orthorhombic Gd2Fe3Si6 [Cmmm] | PBE+U | volume: 16.1 Å³/atom
B2 RuNb [Pm-3m] | DFT-PBE (remark: doubtful: the cell is unstable against strain in DFT) | elastic constant C11: 155.1 GPa | elastic constant C12: 269.7 GPa | elastic constant C44: 65.23 GPa
tetragonal Ba3HfTi2O9 [P4mm], uniaxial strain ε = -1% along [001] | DFT-PBE | mean transverse strain: 0.250 %
hexagonal mercury telluride [P6_422] | DFT-PBEsol | lowest optical phonon at the zone centre (negative if imaginary): -30.25 cm⁻¹
thallium gallium diselenide, sheet | HSE06@PBE (remark: doubtful) | electron affinity: 4.10 eV
rock-salt AlSb [Fm-3m] | DFT-PBE | volume: 23.8 Å³/atom [measured: AlSb (F-43m): volume = 28.86 Å³/atom (diffraction)]
hexagonal Zn2InAlO5 [P6_3/mmc] | SevenNet-l3i5 (machine-learned potential) (remark: without LO-TO splitting) | highest zone-center phonon: 647 cm-1
cubic titanium dioxide [Fd-3m], uniaxial strain ε = -1.6% along [001] | GFN1-xTB (tight binding) | volume: 21.1 Å³/atom [measured: unstrained TiO2 (P42/mnm): volume = 10.39 Å³/atom (diffraction)]
tetragonal Li2TaNbO6 [P4/mmm] | r²SCAN+rVV10 (remark: doubtful) | hole mass (harmonic mean over directions): 1.661 m_e
hcp lanthanum, (0001) plane strained biaxially by -0.8% | DFT-PBEsol | strain normal to the (0001) plane: 0.521 %
TaS2, sheet | DFT-r2SCAN | density of states within about 0.2 eV of the Fermi level: 0.736 states/eV per atom | mean in-plane Young's modulus of the sheet: 112.0 N/m
In4P2AsSb [Pm] | mBJ (remark: doubtful: the gap is so narrow that the bands may be inverted) | hole mass (harmonic mean over directions): 0.114 m_e
BaSrFeBiO6 [F-43m] | TPSS (remark: not the ground state) | largest spin moment on one atom: 2.497 μB
rhombohedral Ca3CoNiO6 [R-3c] | DFT-r2SCAN | calculated gap between filled and empty bands at the mesh's k-points, which can be wider than the band gap (0 if under 0.1 eV): 0.00 eV
cubic CaMgPt6O8 [Pm-3], (110) plane strained biaxially by +3% | DFT-PBE | energy relative to the unstrained cell: 11.26 meV/atom | mean in-plane stress, positive in tension: 5.138 GPa
bcc bismuth | revPBE | calculated band gap: 0.00 eV [measured: Bi (phase not stated): band gap = 0.8 eV (monolayer, planar honeycomb bonded to SiC(0001), topologically nontrivial gap)]
monoclinic bismuth bromide [P2_1/c] | PET-MAD-S 1.6+D3(BJ) (machine-learned potential) | volume: 35.2 Å³/atom [measured: volume = 33.01 Å³/atom (diffraction)]
monoclinic Nb5Pt3Si8 [Pm] | DFT-r2SCAN | density of states within about 0.4 eV of the Fermi level: 0.415 states/eV per atom
orthorhombic LiAg3O2 [Ibam], (001) plane strained biaxially by +2.25% | DFT-PBEsol | lattice constant a: 6.054 Å | lattice constant b: 10.02 Å | lattice constant c: 5.557 Å | density: 7.143 g/cm³ | mean distance to the nearest neighbour: 2.075 Å | shortest distance from Ag to its first shell of neighbours: 2.111 Å [measured: LiAg3O2 (Ibam): a = 5.974, b = 9.945, c = 5.694 Å (diffraction, on the paper's own axes); unstrained LiAg3O2 (Ibam): density = 7.04 g/cm³]
HfSnSe4, sheet, keeping the HfSnS4 lattice | DFT (LDA) | density of states within about 0.2 eV of the Fermi level: 0.204 states/eV per atom
trigonal MgB2Br8 [P-3m1], pressurized to 4 GPa | PBE+D3(BJ) | volume: 22.9 Å³/atom
tetragonal ZrWN2 [P4/mmm] | DFT-PBEsol | formation energy: -0.95 eV/atom
Mg5CdO6 [Cm] | SevenNet-0 (machine-learned potential) | volume: 12.2 Å³/atom
ZnMn2Se4 [Fd-3m], +0.5% uniaxial strain along [001] | DFT-PBEsol | density: 5.700 g/cm³ | mean distance to the nearest neighbour: 2.455 Å | shortest distance from Mn to its first shell of neighbours: 2.522 Å | longest distance from Mn to its first shell of neighbours: 2.529 Å | mean transverse strain: -0.183 %
cobalt blue (CoAl2O4) | DFT-PBEsol (remark: not the ground state) | volume: 9.5 Å³/atom
orthorhombic Sc2InAl3N6 [Amm2], (001) plane strained biaxially by -1% | DFT-PBE | volume: 10.3 Å³/atom
tetragonal CdSnO2 [P4mm] | r²SCAN+D3(BJ) | volume: 16.7 Å³/atom
orthorhombic Na3AlCSe [Ima2], (001) plane strained biaxially by -2% | MACE-MPA-0 (machine-learned potential) | volume: 19.9 Å³/atom
In3GaS4, sheet, +1% in-plane biaxial strain | PBE+D3 (remark: doubtful) | electron affinity: 4.38 eV
monoclinic GeSi5N8 [Pm], (100) plane strained biaxially by -2.25% | HSE06@PBE | calculated smallest direct gap: 6.134 eV
monoclinic palladium diphosphide [C2/c], (001) in-plane biaxial strain of +1.5%, no out-of-plane cell relaxation | DFT (LDA) (remark: without LO-TO splitting) | highest zone-center phonon: 452 cm-1
monoclinic WTiV2O8 [Pm], applied [010]–[001] shear of +3.6% | RPBE | density of states within about 0.4 eV of the Fermi level: 0.370 states/eV per atom | spin polarisation near the Fermi level: 75.14 % | largest spin moment on one atom: 1.552 μB